Simulation summary

We ran HSE06@PBE on cubic strontium dichloride and found that its theoretical electronic band gap is 6.68 eV. As measured, SrCl2 (Fm-3m) has a band gap of 7.5 eV (Cl K and L2).
We ran r²SCAN on NaNCO (R3m) (at 2 GPa) and found that its theoretical electronic band gap is 5.07 eV.
When YNi2Si2 (I4/mmm) is calculated with PBE+SOC, the theoretical electronic band gap is 0.00 eV.
When CaAuAs (calcium gold arsenide) (F-43m) is calculated with HSE06, the theoretical electronic band gap is 0.00 eV.
When HfPtSi (hafnium platinum silicide) (F-43m) (+0.75% biaxial strain in the (111) plane) is calculated with PBE0@PBE, the theoretical electronic band gap is 2.10 eV.
When ZnO (F-43m) (-3% uniaxial strain along [111]) is calculated with PBE0, the theoretical electronic band gap is 3.06 eV. Experiment gives unstrained ZnO (zinc blende, F-43m) a band gap of 3.27 eV.
We ran GGA-PBEsol on intermetallic TiAgGa2 (I-4m2) and found that its theoretical electronic band gap is 0.00 eV.
When β-cristobalite silicon(IV) oxide (I-42d) (+2.25% biaxial strain in the (001) plane, other dimensions held) is calculated with GGA-PBE, the theoretical electronic band gap is 5.77 eV. In the lab, unstrained SiO2 (α-quartz, P3121) shows a band gap of 8.9 eV.
We ran revPBE on rock salt columbium carbide (+1.6% biaxial strain in the (001) plane, other dimensions held) and found that its theoretical electronic band gap is 0.00 eV. As measured, unstrained NbC (Fm-3m) has a band gap of 0 eV (a metal, no gap).
When AgCl (P63mc) is calculated with HSE06@PBE, the theoretical electronic band gap is 2.61 eV. Experiment gives AgCl (Fm-3m) a band gap of 3.25 eV.
We ran GGA-PBEsol on ordered Sn0.5Ge0.25Si0.25 (P-4m2) (+1% uniaxial strain along [001]) and found that its theoretical electronic band gap is 0.00 eV.
When copper niobium selenide (P-43m) (on the lattice of Cu3NbS4) is calculated with GGA-PBEsol, the theoretical electronic band gap is 1.24 eV. When unstrained Cu3NbSe4 (P-43m) is measured, the band gap is 2.13 eV (optical).
When disodium selenide (Fm-3m) (on the lattice of Na2S) is calculated with HSE06, the theoretical electronic band gap is 3.43 eV.
When Mg4Te3Se (Cm) is calculated with GLLB-SC, the theoretical electronic band gap is 4.10 eV.
We ran LDA (VWN) on NbWGe4 (niobium tungsten germanide) (P4/mmm) (on the lattice of VWGe4) and found that its theoretical electronic band gap is 0.00 eV.
When sodium azide (R-3m) (at 10 GPa) is calculated with GGA-PBEsol, the theoretical electronic band gap is 3.45 eV.
We ran BLYP on Na4ClF3 (Pm-3m) and found that its theoretical electronic band gap is 5.36 eV.
We ran GW (G0W0@LDA) on rhombohedral barium metatitanate (R3m) (+0.5% biaxial strain in the (0001) plane) and found that its theoretical electronic band gap is 4.00 eV. When unstrained BaTiO3 (perovskite, P4mm) is measured, the band gap is 3.3 eV (approximate).
When antifluorite Li2Se (Fm-3m) is calculated with GW (G0W0@PBEsol), the theoretical electronic band gap is 4.31 eV.
We ran GW (G0W0@PBE) on half-Heusler ZrPtGe (on the lattice of TiPtGe) and found that its theoretical electronic band gap is 1.75 eV.
We ran GW (G0W0@PBE) on zinc telluride (at 0.5 GPa) and found that its theoretical electronic band gap is 2.33 eV. As measured, ZnTe (cubic, F-43m) at ambient pressure has a band gap of 2.25 eV (300 K).
We ran GGA-PBE on 3C-SiC (F-43m) (+3% biaxial strain in the (110) plane, other dimensions held) and found that its theoretical electronic band gap is 1.22 eV. In experiments on unstrained SiC (3C, F-43m), the band gap is 2.36 eV (300 K).
We ran HSE06@PBE on BNO4 (I-4) and found that its theoretical electronic band gap is 9.05 eV.
When ScAlN2 (R-3m) (+3.38% shear strain between [0001] and [11-20]) is calculated with LDA, the theoretical electronic band gap is 0.57 eV.
We ran GGA-PBE on CdAs2 (I4122) (at 1.5 GPa) and found that its theoretical electronic band gap is 0.20 eV. Experimentally, CdAs2 (I4122) at ambient pressure has a band gap of 1.0 eV (approximate value, crystalline).
When InScAl2N4 (I-4) (on the lattice of InGaAl2N4) is calculated with GGA-PBEsol, the theoretical electronic band gap is 2.78 eV.
We ran GW (G0W0@PBEsol) on cubic BAs (F-43m) and found that its theoretical electronic band gap is 1.75 eV. Measurements on it find a band gap of 1.82 eV (zincblende).
We ran WC on fluorite-type AuGa2 (on the lattice of PtGa2) and found that its theoretical electronic band gap is 0.00 eV. Experiment gives unstrained AuGa2 (CaF2 type, Fm-3m) a band gap of 0 eV (a metal, no gap).
When boron nitride (Fmm2) (+0.5% biaxial strain in the (010) plane) is calculated with HSE06, the theoretical electronic band gap is 4.64 eV. Measurements on unstrained BN (phase not stated) find a band gap of 6.4 eV (300 K, indirect).
We ran PBE0@PBE on PbSb2O6-type SrSb2O6 (P-31m) and found that its theoretical electronic band gap is 5.46 eV. As measured, it has a band gap of 5.0 eV (powder, optical).
When boron subphosphide (R-3m) (-1.2% biaxial strain in the (0001) plane) is calculated with HSE06@PBE, the theoretical electronic band gap is 3.31 eV. When unstrained B6P (rhombohedral, R-3m) is measured, the band gap is 3.4 eV (298 K, indirect).
When Hf2ZrC3 (hafnium zirconium carbide) (P-3m1) (on the lattice of Hf2TiC3) is calculated with r²SCAN, the theoretical electronic band gap is 0.00 eV.